At the Stillinger-Weber (force field) level, Hg7Se6Te in R3m (at 0.5 GPa) shows a softest optical mode frequency at q = 0 (negative if unstable) of 18.16 1/cm.
According to DD-RSH-CAM, KRbAg2ZrTe4 in P2 has a calculated smallest direct gap of 2.599 eV.
At the PBEsol level, HP-bismuth trioxide in P31c (+1.6% biaxial strain parallel to (0001)) shows a volume per atom of 15.9 Å³ per atom. Experimentally, unstrained Bi2O3 (P-421c) has a volume of 16.91 Å³/atom (diffraction).
According to MACE-MPA-0 (machine-learned potential), Hf4NbMoC6 in C2/m has a formation energy per atom of -0.79 eV/atom.
At the OFR2 level, Hf2Mn3Fe in R-3m shows a magnetic moment per atom of 0.61 Bohr magnetons per atom.
At the MACE-MPA-0 (machine-learned potential) level, barium silicide in P6/mmm (-0.5% uniaxial deformation along [11-20]) shows a softest optical mode frequency at q = 0 (negative if unstable) of -98.71 1/cm.
At the HSE06 level, TiPdSn in P6_3/mmc shows a formation energy per atom of -0.63 eV/atom.
At the PBEsol level, LaGaOTe2 in Pca2_1 (at the lattice parameters of LaGaOSe2) shows a N(E) within ~0.4 eV of E_F of 0.155 states/eV per atom.